DFT results

Task: estimate the r2SCAN result for Ta5Al3C (P63/mcm).
Answer: density 11.98 g/cm³, energy above competing phases 43 meV/atom, cohesive energy 6.84 eV/atom and states at Fermi level 0.30 per eV per atom

Q: What does r2SCAN give for YMn2Ge2 (I4/mmm, No. 139)?
A: The volume is 18.1 Å³/atom.

Q: What does HSEsol give for Mg<sub>16</sub>Cd<sub>7</sub>GeTe<sub>8</sub>Se<sub>16</sub> (Pm)?
A: The net moment is 0.00 μB/atom.

Task: estimate the r2SCAN result for Va<sub>Se</sub><sup>0</sup> in HoAsSe (Pnma) (Se-rich limit).
Answer: defect formation energy 3.56 eV

Q: What does r2SCAN give for CuMgInTe<sub>3</sub> (P-4)?
A: The shear modulus is 18 GPa and the Young's modulus is 48 GPa.

Task: estimate the r2SCAN result for the (112) face of HfCrSi (Pnma).
Answer: work function 4.29 eV

Task: estimate the r2SCAN+rVV10 result for CaY<sub>2</sub>Te<sub>3</sub> (P-3m1).
Answer: theoretical band gap 0.00 eV

Task: estimate the r2SCAN+rVV10 result for AgGa<sub>5</sub>Te<sub>8</sub> (P-42m).
Answer: net moment 0.00 μB/atom

Task: estimate the r2SCAN+rVV10 result for YAsTe<sub>3</sub> (P2<sub>1</sub>/m).
Answer: volume 32.4 Å³/atom

Task: estimate the r2SCAN result for the (121) surface of CsTaWO6 (Imma) (remark: may be polar).
Answer: surface energy 1.09 J/m2

Q: What does r2SCAN give for the (20-21) face of ZrN (P6<sub>3</sub>/mmc)?
A: The surface energy is 2.17 J/m2.

Task: estimate the r2SCAN result for the (101) face of ZrGe (Cmcm).
Answer: work function 4.13 eV

Task: estimate the HSE06 result for AuPO<sub>4</sub> (C2/c).
Answer: theoretical least direct gap 3.56 eV

Q: What does r2SCAN give for Hf<sub>2</sub>TaSi<sub>2</sub> (P4/mbm)?
A: The bulk modulus is 175 GPa.

Task: estimate the r2SCAN result for the (3-2-12) face of Hf<sub>3</sub>Rh<sub>4</sub> (R-3).
Answer: adsorption energy of H2O by r2SCAN -1.11 eV, adsorption energy of NH3 by r2SCAN -1.40 eV and adsorption energy of H2O less that of NH3 by r2SCAN 0.286 eV

Task: estimate the LDA against the same mixture relaxed again result for Zr<sub>3</sub>GeO<sub>8</sub> (I-42m) (compare: mixture).
Answer: energy in LDA above the mixture of its competing phases 0.0 meV per atom

Task: estimate the DD-r2SCANH with spin-orbit coupling result for SrSeO<sub>3</sub> (Pnma).
Answer: theoretical band gap 6.78 eV

Task: estimate the r2SCAN+rVV10 result for NbRu2Pt (P4/mmm).
Answer: net moment 0.00 μB/atom

Q: What does r2SCAN+rVV10 give for Ag<sub>3</sub>GeS<sub>4</sub> (I-42m)?
A: The bulk modulus is 67 GPa.

Task: estimate the r2SCAN result for MgNi<sub>3</sub>Rh<sub>3</sub>P<sub>4</sub> (P-6m2).
Answer: energy of formation -0.69 eV/atom

Task: estimate the r2SCAN result for AgCd2AlS4 (I-42m).
Answer: electronic permittivity by r2SCAN 5.33

Q: What does r2SCAN give for Dy<sub>2</sub>PtAl<sub>4</sub>Si<sub>2</sub> (I4/mmm)?
A: The volume is 18.7 Å³/atom.

Q: What does r2SCAN give for Sc<sub>3</sub>GeS<sub>2</sub> (Immm)?
A: The density is 3.99 g/cm³, the energy above competing phases is -11 meV/atom, the cohesive energy is 5.41 eV/atom and the states at Fermi level is 0.29 per eV per atom.

Q: What does r2SCAN+rVV10 give for La2GaTe (R-3m)?
A: The energy of formation is -1.18 eV/atom.

Q: What does r2SCAN+rVV10 give for AgMg2AlS4 (I-42m)?
A: The net moment is 0.00 μB/atom.

Q: What does r2SCAN, for its lowest face give for CoSn-type FeSn?
A: The surface energy is 1.02 J/m² and the work function is 4.62 eV.
Experiment gives FeSn (hexagonal kagome (alternating Fe3Sn and Sn2 layers), P6/mmm) a work function of 4.1 eV (film, (0001) face, secondary electron cut-off photoemission).

Task: estimate the r2SCAN+rVV10 result for Y3ThSb4 (Cmmm).
Answer: density 6.78 g/cm³, energy above competing phases 1 meV/atom, cohesive energy 5.16 eV/atom and states at Fermi level 0.26 per eV per atom

Task: estimate the PBEsol result for rock-salt TiC (Fm-3m).
Answer: energy of formation -0.91 eV/atom
When TiC (Fm-3m) is measured, the formation enthalpy is -183.8 kJ/mol (face-centred cubic, 298 K).

Q: What does r2SCAN+rVV10 give for Bi<sub>2</sub>Se (P-3m1)?
A: The volume is 31.1 Å³/atom.

Q: What does r2SCAN give for perovskite CaPbO<sub>3</sub>?
A: The electronic permittivity by r2SCAN is 5.42.

Q: What does PBEsol give for anti-NiAs-type NbN?
A: The density is 8.51 g/cm³, the energy above competing phases is 12 meV/atom and the states at Fermi level is 0.20 per eV per atom.
In experiments on NbN (δ, cubic, B1 (rock-salt), Fm-3m), the density is 8.2 g/cm³ (directly measured density).

Task: estimate the the study of a defect (r2SCAN+rVV10, against HSE06's band edges) result for H<sub>i</sub> in AgSbSe (Pnma).
Answer: defect's formation energy in mid-gap, under the growth that favours it 1.74 eV